Computed values

[DFT-LDA] PZT 50/50 in I4mm, no. 107: lowest zone-centre optic mode frequency (negative when imaginary) = -31.75 cm⁻¹, average ε_∞ = 6.959, direction-averaged n(0) = 2.638, birefringence (n_e − n_o) = -0.057; vs measured: PbZr0.5Ti0.5O3 (alloy, P4mm): refractive index 2.54 (film, ellipsometry at 633 nm); PbZr0.5Ti0.5O3 (perovskite, P4mm): electronic permittivity 5.64 (film, spectroscopic ellipsometry)